According to hybrid DFT (HSE06), W2AlC [P63/mmc, no. 194] (+2.25% shear strain between [11-20] and [0001]) has a theoretical band gap of 0.00 eV. At the optPBE-vdW level, Cd4SnSe2Te3 [R-3m] (remark: doubtful) shows a density of states within about 0.2 eV of the Fermi level of 0.280 states/eV per atom. According to DFT (r2SCAN), Mg2MnGa3 [R-3m, no. 166] has a volume of 16.9 Å³ per atom. At the PET-OMat-S (machine-learned potential) level, Sc5Bi4S [I4/mmm] shows an elastic constant C44 of 19.50 GPa, a Poisson's ratio (Hill average) of 0.292, a longitudinal speed of sound in a polycrystal of 3.709 km/s, a transverse speed of sound in a polycrystal of 2.010 km/s and an elastic Debye temperature of 226.3 K. According to DFT (PBEsol), Ba2ScTaO6 [P4/mmm, no. 123] (-1% uniaxial strain along [001]) (remark: without LO-TO splitting) has a highest zone-center phonon of 776 cm⁻¹. According to r²SCAN-L, YGe2 [P6/mmm] (on the lattice of YSi2) has a density of states within about 0.2 eV of the Fermi level of 0.563 states/eV per atom and a mean Fermi velocity of 6.975 10⁵ m/s. According to DFT (r2SCAN), D024 ZrPd3 [P63/mmc] has a lowest optical phonon at the zone centre (negative if imaginary) of 72.35 cm⁻¹. According to DFT (PBEsol), MnRuRhGe [F-43m] (-3% biaxial strain in the (001) plane, other dimensions held) has an orbital moment of the most magnetic element of 0.031 μB, an energy relative to the unstrained cell of 42.82 meV/atom and a mean in-plane stress, positive in tension of -18.41 GPa. At the SCAN level, ordered In0.5Al0.5Sb [P3m1, no. 156] shows an electron effective mass of 0.05 electron masses. At the hybrid DFT (HSE06) level, AgAuGa2Se4 [Aem2] shows a theoretical band gap of 0.00 eV. According to DFT (PBEsol), YSiGe [P-6m2, no. 187] (P-6m2 order with 33% unlike pairs) has a volume of 19.8 Å³ per atom. According to ωB97X, CsAu2P [I41/amd, no. 141] has a theoretical band gap of 5.11 eV. According to PET-OMat-S (machine-learned potential), ramsdellite titanium dioxide has a volume of 11.8 Å³ per atom. Measurements on it find a volume of 11.43 Å³/atom (diffraction). At the OFR2 level, Li9Mg2CdO3 [P-3m1, no. 164] (remark: doubtful: it includes the strain energy of another functional's geometry) shows a formation energy of -0.81 eV per atom. At the DFT (r2SCAN) level, CuGaSiTe4 [I-4] shows a volume of 29.6 Å³ per atom. At the hybrid DFT (HSE06) level, Ir3Cu7 [Cm, no. 8] shows a density of states within about 0.2 eV of the Fermi level of 0.344 states/eV per atom. At the hybrid DFT (HSE06) level, NbW2CoAl2 [Pmma, no. 51] shows a formation energy of 0.06 eV per atom. According to DFT (r2SCAN), MgCdHg4P4 [C2/m, no. 12] has a theoretical band gap of 0.00 eV. According to DFT (r2SCAN), Pb3TaSn2O9 [P-3m1, no. 164] has a formation energy of -1.80 eV per atom. According to mTASK, rhombohedral Bi2Se3 [R-3m] has a theoretical band gap of 1.38 eV. When it is measured, the band gap is 0.3 eV (298 K). At the SevenNet-0 (machine-learned potential) level, CaLiBi [P63/mmc, no. 194] (remark: without LO-TO splitting) shows a highest zone-center phonon of 324 cm⁻¹. According to DFT (LDA), Co4P6N12S [I-43m, no. 217] (remark: not the ground state) has a magnetic moment of 0.52 μB per atom. According to DFT (PBEsol), Ta2W9Mo [P-3m1] (-0.8% biaxial strain in the (11-20) plane) has a density of states within about 0.4 eV of the Fermi level of 0.394 states/eV per atom, an energy relative to the unstrained cell of 3.402 meV/atom and a mean in-plane stress, positive in tension of -4.246 GPa. At the PET-MAD-S 1.6 (machine-learned potential) level, Cu4PbSiS4Se2 [Cm, no. 8] shows a volume of 20.3 Å³ per atom.